Computed values

hybrid DFT (HSE06) gives PtNi2Si4 (space group R-3m) (external pressure of 3 GPa) a computed band gap of 0.00 eV.

M05 predicts that CsTlO2 (space group R-3m) (biaxially strained by -2.25% in the (0001) plane) has a computed band gap of 3.57 eV.

vdW-DF3-opt1 gives ZrMoNbN3 (space group P3m1) a computed band gap of 0.00 eV.

DFT-PBEsol gives TiW2NbC2 (space group Pm) (on the lattice of TiTa2NbC2) a computed band gap of 0.00 eV.

evGW0@r2SCAN gives In5AlP4As2 (space group P3m1) (biaxially strained by +1.6% in the (0001) plane) a computed band gap of 1.19 eV.

r2SCAN+D3(BJ) predicts that Ta5WLi4 (space group Cmmm) has a computed band gap of 0.00 eV.

DFT (r2SCAN) gives Y2PtP (space group Amm2) a computed band gap of 0.00 eV.

HISS predicts that wurtzite ZnO (space group P63mc) (uniaxial strain ε = -0.5% along [1-100]) has a computed band gap of 3.47 eV. Experimentally, unstrained ZnO (wurtzite, P63mc) has a band gap of 3.2 eV.

DFT-PBEsol predicts that ordered Ba0.5Sr0.5Au2AgZn2 (space group C2/m) (external pressure of 1.5 GPa) has a computed band gap of 0.00 eV.

DFT-PBEsol gives ordered Li3As0.5P0.5 (space group P-3m1) (m/n superlattice, m = 2, n = 2) a computed band gap of 0.50 eV.

DSH predicts that ordered SrAs0.25P2.75 (space group P1) has a computed band gap of 2.17 eV.

HSEsol predicts that Mo5WPt2 (space group C2/m) has a computed band gap of 0.00 eV.

HSEsol predicts that YGa3 (space group Pm-3m) has a computed band gap of 0.00 eV.

AM05 predicts that alpha-SnS (space group Pnma) (biaxially strained by -2% in the (100) plane) has a computed band gap of 0.61 eV. Measurements on unstrained SnS (orthorhombic (GeS-type, Pnma)) find a band gap of 1.16 eV (single crystal, 20 K, x-polarised optical absorption).

B3LYP gives Li2SiSe3 (space group Imm2) a computed band gap of 2.21 eV.

DFT (r2SCAN) gives NiGe (space group P213) a computed band gap of 0.00 eV.

hybrid DFT (HSE06) gives BaCd2Ge2 (space group Fmmm) a computed band gap of 0.00 eV.

DFT (LDA) gives rock-salt YN (+1.2% [001]/[110] shear strain) (remark: doubtful: the gap is so narrow that the bands may be crossed or inverted) a computed band gap of 0.06 eV. Measurements on unstrained YN (Fm-3m) find a band gap of 1.5 eV.

HISS predicts that TaCuNi (space group P63/mmc) has a computed band gap of 0.00 eV.

DFT-PBEsol gives K3RbGe2As4 (space group Cm) (-2% uniaxial strain along [100]) a computed band gap of 0.82 eV.

hybrid DFT (HSE06) gives MgAgZn (space group I4mm) (in the unit cell of MgRhZn) a computed band gap of 0.00 eV.

DFT (LDA) predicts that Sc3AlC (space group P63/mmc) (in the unit cell of Sc3AlO) has a computed band gap of 0.00 eV.

AM05 gives LaAuPd2 (space group R3m) (in the unit cell of LaAuCu2) a computed band gap of 0.00 eV.

hybrid DFT (HSE06) gives Ag2CuSnS4 (space group Fmm2) a computed band gap of 0.00 eV.